Simulation summary

Zr2Ge [P31m], neutral Zr vacancy (11-fold site), 27-atom cell, Ge-rich; r2SCAN+rVV10; formation enthalpy: 2.55 eV
In2GaAlAs4 [I-42m, #121], neutral Ga-on-Al antisite, 40-atom cell; HSE06; calculated largest gap near EF: 1.082 eV; calculated electronic gap between occupied and empty levels: 1.082 eV
Ba3In5 [P63/mmc], neutral Ba vacancy (14-fold site), 32-atom cell, Ba-rich; PBEsol; formation enthalpy: 2.14 eV
Ta2NbWC2 [P3m1], neutral Ta vacancy (site 1 of 2), 24-atom cell; HISS; average DOS within approximately ±0.4 eV of the Fermi level: 0.254 states/eV per atom
(110) MnCo2Ga8 surface [Cmmm, #65], 12.8 Å film; HSE06 (remark: doubtful); work function: 4.24 eV
Y8S7 [I4/mmm, #139], neutral vacancy on the Y sublattice (site 1 of 3), 30-atom cell, S-rich; SevenNet-l3i5 (machine-learned potential); formation enthalpy: -1.95 eV
BiTaO4 [P-1, #2], Na substitutional on Ta (site 1 of 2), 1 in 4; optB88-vdW (remark: doubtful); calculated largest gap near EF: 1.463 eV [expt.: undoped BiTaO4 (P-1): band gap 2.77 eV (powder, UV-visible diffuse reflectance)]
Sc3Sb2Te, thin (010)-oriented layer, about 12 Å thick ({110} on the underlying cubic axes); optB88-vdW; calculated bandgap energy: 0.00 eV
Mg2Y4MnCrB2 [I4/mmm, #139]; PBEsol; near-EF spin polarization: -26.18 %; Voigt–Reuss–Hill shear modulus: 45.34 GPa; aggregate Young's modulus Y (VRH): 111.3 GPa; highest Γ-point phonon frequency of the simulation cell: 562.1 1/cm; largest on-site spin moment: 2.401 μB; isotropic Poisson ratio (VRH): 0.228
(110) TiMoSn surface [I4/mmm, #139], 4.4 Å film; r2SCAN+D3(BJ); work function: 4.17 eV
HgZnS2, thin (110)-oriented layer, about 8 Å thick (on the ordered crystal's own axes), with Se for the outermost S; vdW-DF2; EA: 4.69 eV
(11-20) Cs2NaMnH6 surface [P-3m1, #164], 6.2 Å film; r2SCAN; EA: 1.04 eV
Si10C9Br [Cm, #8], far pair; r2SCAN (remark: doubtful: the reference from which the result counts may be unsound); defect–defect interaction energy (negative if attractive): -0.321 eV
Rb2LiCdF6 [Fm-3m, #225], neutral Li-on-Cd antisite, 40-atom cell; r2SCAN (remark: doubtful: the average over energy may be far from the value at the Fermi level itself, and can even change the other way); average DOS within approximately ±0.4 eV of the Fermi level: 0.894 states/eV per atom
Mg3Ag4Al [R-3m, #166], neutral Mg-on-Al antisite, 32-atom cell; r2SCAN; average DOS within approximately ±0.4 eV of the Fermi level: 0.259 states/eV per atom
Ti5VN3 [Cmmm, #65], O substitutional on N (site 4 of 4), 1 in 12; HSE06; average DOS within approximately ±0.4 eV of the Fermi level: 0.389 states/eV per atom